Computed values

α-LiGaO2 in R-3m / DD-r2SCANH with spin-orbit coupling / calculated VBM–CBM gap: 7.5 eV; vs experiment: LiGaO2 (orthorhombic, Pna21): band gap = 5.6 eV
KLi2BN2 in I4/mmm, no. 139 / r2SCAN+rVV10 / ΔE_f: -0.9 eV atom⁻¹
CoNi in P63/mmc, no. 194 / r²SCAN / maximum atomic magnetic moment μ_max: 1.97 μB / μ_0M: 1.40 T / magnitude of the spin polarisation P at the Fermi energy: 73 % / energy by which FM order is favored over the best competing order: 98 meV per magnetic atom; vs experiment: CoNi (alloy, Fm-3m): ordered moment = 1.8 μB (for Co, neutron diffuse scattering); CoNi (Fm-3m): saturation moment per atom = 1.2 μB (extrapolated to 0 K and infinite field, magnetic induction)
LiMn3C in Pm-3m, no. 221 / r²SCAN / ΔE_f: 0.0 eV atom⁻¹
LuHfIr2 in Fm-3m / PBE / average volume per atom: 18 Å³/atom
RbGaH2 in Cmcm, no. 63 / a learned potential, harmonic, on a structure that the potential relaxed and DFT didn't / lowest zone-center optical phonon frequency (MLIP, imaginary shown as negative): 73 cm⁻¹ / MLIP highest zone-center phonon frequency without the non-analytical correction: 1634 cm⁻¹ / lowest cell-doubling zone-boundary phonon frequency (MLIP, imaginary modes shown as negative): 28 cm⁻¹ / most negative phonon frequency (MLIP, 0 if no imaginary modes): 0 cm⁻¹ / maximum phonon frequency (machine-learning potential): 1638 cm⁻¹ / first moment of the normalised phonon DOS from a machine-learned potential: 530 cm⁻¹
Na8Li25F33 in I4/mmm / r2SCAN+rVV10 / average volume per atom: 9 Å³/atom
Cs3Co2O5 in C2, no. 5 / r2SCAN+U / ΔE_f: -1.3 eV atom⁻¹
AsClF4 in Cmcm, no. 63 / r2SCAN+D4 / ρ_calc: 2.94 g/cc / energy relative to competing phases: 26 meV per atom
Ra2TiTaO6 in Fm-3m / HSE06 / average volume per atom: 14 Å³/atom
Ti2Ni2InSb in P-4m2, no. 115 / r²SCAN / average volume per atom: 17 Å³/atom
LaGaSn in P3m1, no. 156 / r²SCAN / ΔE_f: -0.8 eV atom⁻¹
Tl2SnS3 in C2/m, no. 12 / HSE06 / calculated smallest direct band-gap energy E_g,dir: 1.56 eV; vs experiment: band gap = 1.44 eV (monoclinic)
Li6CuSi2 in P3m1, no. 156 / PBE / modulus of elasticity in shear: 33 GPa / Young's modulus (Y): 80 GPa
FeAsO4 in I41md, no. 109 / r2SCANh / magnetic moment: 0.0 μ_B/atom
Mn3Co20B6 in Fm-3m, no. 225 / r²SCAN / ρ_calc: 8.23 g/cc / energy relative to competing phases: 44 meV per atom / crystal binding energy relative to isolated atoms: 5.01 eV atom⁻¹ / DOS at the Fermi level: 0.75 per eV per atom
CrNi3B4 in Pmc21 / r²SCAN / ΔE_f: -0.3 eV atom⁻¹
RbGd2F7 in R-3m, no. 166 / PBE / average volume per atom: 17 Å³/atom
Li23Mn11SbO36 in C2 / r2SCAN+U (remark: the magnetic order is undecided) / magnetic moment: 0.5 μ_B/atom
Pd2Sb in P21/m, no. 11, ISPIN = 1 / r²SCAN / calculated VBM–CBM gap: 0.0 eV
MnZr(BO3)2 in R-3 / PBE / ρ_calc: 4.13 g/cc / energy relative to competing phases: 21 meV per atom / crystal binding energy relative to isolated atoms: 6.62 eV atom⁻¹
Pd2PbSn3 in Fmm2 / PBEsol / magnetic moment: 0.0 μ_B/atom
CoPd4Be5 in P4/mmm, no. 123 / r²SCAN / ΔE_f: -0.5 eV atom⁻¹
ScPt3 in Pm-3n, no. 223 / PBE / calculated VBM–CBM gap: 0.0 eV
Bi2TeI in R-3m, no. 166 / r2SCAN+rVV10 / ΔE_f: -0.3 eV atom⁻¹
Fe4AlGe3 in R3 / r²SCAN / magnetic moment: 0.9 μ_B/atom
NaAgBr2 in R-3m / PBE / compression modulus: 27 GPa
MoN in Cmce, no. 64 / r²SCAN / ΔE_f: -0.5 eV atom⁻¹; vs experiment: MoN (phase not stated): formation enthalpy = -0.369 eV/atom
Sr4CrSe5 in P21/m, no. 11 / r2SCAN+rVV10 / average volume per atom: 29 Å³/atom
RbYTe4 in P4/nbm / r2SCAN+rVV10 / magnetic moment: 0.0 μ_B/atom
NbFeBe4 in P-6m2 / r²SCAN / magnetic moment: 0.0 μ_B/atom
ZrO2 in I4/mmm, no. 139 / PBE / ρ_calc: 3.03 g/cc / energy relative to competing phases: 124 meV per atom / crystal binding energy relative to isolated atoms: 7.44 eV atom⁻¹; vs experiment: ZrO2 (phase not stated): density = 5.8 g/cm³ (ceramic, 298 K), cohesive energy = 7.6 eV per atom